{"formula": "rock-salt ScN", "sg": "Fm-3m", "case": "-2.25% biaxial strain in the (001) plane", "xc": "HSE06", "theoretical direct band gap [eV]": 1.880, "experiment": "unstrained ScN (rock-salt, Fm-3m): smallest direct gap 2.1 eV"}
{"formula": "CuPt-ordered GaAlAs2", "sg": "R3m", "case": "+1.5% uniaxial strain along [0001]", "xc": "PBEsol", "frequency of the lowest Γ-point optical mode (negative values denote imaginary frequencies) [cm-1]": 64.62}
{"formula": "ReSSe", "sg": "R3m", "case": "on the lattice of WSSe", "xc": "optB88-vdW", "N(E) within ~0.2 eV of EF [states/eV per atom]": 1.065, "avg. Fermi velocity vF [10⁵ m/s]": 2.214}
{"formula": "WTi3Si4", "sg": "Pmm2", "case": "at 2 GPa", "xc": "LDA", "N(E) within ~0.2 eV of EF [states/eV per atom]": 0.515}
{"formula": "orthorhombic BaTiO3", "case": "biaxially strained by +2.4% in the (001) plane", "xc": "LDA", "harmonic average of the effective mass of holes over crystal directions [mₑ]": 1.216}
{"formula": "MnFePtNi9", "sg": "P4mm", "case": "biaxially strained by -1.6% in the (110) plane", "xc": "PBEsol", "out-of-plane strain normal to (110) [%]": 1.194}
{"formula": "beta-tridymite SiO2", "sg": "P63/mmc", "case": "+0.8% biaxial strain in the (10-10) plane", "xc": "PBE", "theoretical direct band gap [eV]": 5.235, "experiment": "unstrained SiO2 (P42/mnm): optical gap 8.75 eV (single crystal, 290 K, optical absorption threshold)"}
{"formula": "Al2SeS", "sg": "P-3m1", "xc": "CHGNet 0.3.0+D3(BJ) (machine-learned potential)", "bulk modulus K [GPa]": 54}
{"formula": "rutile (TiO2)", "case": "-1.6% [001] uniaxial strain", "xc": "r²SCAN", "remark": "without LO-TO splitting", "highest optical phonon frequency at Γ [cm-1]": 815, "experiment": "unstrained TiO2 (rutile, P42/mnm): highest zone-centre phonon 826 cm⁻¹ (B2g, highest Raman-active mode)"}
{"formula": "CrO3", "sg": "Ama2", "xc": "PBE+D3(BJ)", "remark": "doubtful", "electron effective mass m* [mₑ]": 6.65}
{"formula": "WCrO6", "sg": "P4/mbm", "xc": "PBEsol", "volume per atom [A^3/atom]": 12.2}
{"formula": "Cd3S2Se", "sg": "P-3m1", "case": "biaxially strained by +1% in the (10-10) plane", "xc": "PET-OMat-S (machine-learned potential)", "strain-induced change in total energy [meV/atom]": 1.527, "direction-averaged in-plane stress σip (positive for tension) [GPa]": 1.109}
{"formula": "Hf3C2", "sg": "P63/mmc", "case": "at 1.5 GPa", "xc": "r²SCAN", "volume per atom [A^3/atom]": 14.9}
{"formula": "SnMgO2", "case": "freestanding sheet, strained +2% along both in-plane axes", "xc": "PET-MAD-S 1.6 (machine-learned potential)", "strain-induced change in total energy [meV/atom]": 3.837, "average in-plane stress (tensile positive) [N/m]": 2.140}
{"formula": "Sr2VReO6", "sg": "Fm-3m", "xc": "r²SCAN", "N(E) within ~0.2 eV of EF [states/eV per atom]": 0.410, "spin polarisation of the electronic states near the Fermi level [%]": 23.61, "highest spin moment of any atom [μ_B]": 0.611}
{"formula": "AgCoGaF6", "sg": "P321", "xc": "PBE+U", "volume per atom [A^3/atom]": 13.4}